When the (010) surface of Bi2Zr5O13 [P21/c] is calculated with HSE06, as a correction to r²SCAN, the IP (HSE06) is 6.11 eV and the HSE06 electron affinity is 2.52 eV. When orthorhombic CsTi3O6 [Cmcm] is calculated with r²SCAN, the formation enthalpy is -3.10 eV per atom. When orthorhombic KO2 [Immm] is calculated with r²SCAN, the average volume per atom is 16.8 A^3/atom. When KO2 (I4/mmm) is measured, the volume is 18.16 Å³/atom (diffraction). When ZrCo4Sn [F-43m] is calculated with r²SCAN, the average volume per atom is 13.9 A^3/atom. When Ag2InAlTe4 [I-42m] is calculated with HSE06+D3, the computed band gap Eg is 1.14 eV. When tetragonal Nb5Ge3 (face: (0 0 1)) is calculated with r²SCAN, the relative area of the {001} form in the equilibrium morphology is 2 %. We ran r²SCAN on cubic Li2HfAl [F-43m] and found that its mass density is 5.21 g/cc, its formation energy with respect to competing phases is 324 meV atom⁻¹, its atomisation energy per atom is 3.19 eV per atom and its N(EF) is 0.64 per eV per atom. When KSrSc6Au8Ge8 [P3m1] is calculated with r²SCAN, the mass density is 8.60 g/cc, the formation energy with respect to competing phases is 9 meV atom⁻¹, the atomisation energy per atom is 4.27 eV per atom and the N(EF) is 0.16 per eV per atom. We ran G0W0 from r²SCAN on thortveitite (Sc2Si2O7) [C2/m] and found that its computed fundamental band gap from G₀W₀ is 7.80 eV. We ran the study of doping limits (r²SCAN+rVV10, against HSE06's band edges) on triclinic ZnSn2Se5 [P-1] and found that its VBM-referenced Fermi energy at the hole-doping limit is 0.42 eV and its n-type dopability limit below the conduction-band minimum (CBM) is -0.24 eV. When tetragonal CsTb7Ni4Cu12Si14Sb2 [P4/mmm] is calculated with r²SCAN, the Wulff shape flatness is 5.29, the relative area of the most exposed facet family in the Wulff construction is 74 %, the weighted surface energy of the Wulff shape is 0.60 J m⁻² and the Wulff crystal sphericity is 0.60. We ran r²SCAN+D4 on Bi2Pt2AuTe4 [C2/m] and found that its average volume per atom is 26.3 A^3/atom. We ran r²SCAN on rhombohedral Zn8Al7SbAs8S8(01-15) surface [R3m] (remark: may be polar) and found that its specific surface energy is 0.69 J m⁻². We ran r²SCAN+rVV10 on cubic BAs(110) surface [F-43m] and found that its specific surface energy is 1.81 J m⁻². When orthorhombic Tl2WO4(023) surface [C2221] is calculated with r²SCAN+rVV10, the specific surface energy is 0.32 J m⁻². When Hf12Pb5B6Bi4 [P-62m] is calculated with r²SCAN (remark: the magnetic order is undecided), the net magnetic moment μ is 0.03 μB per atom.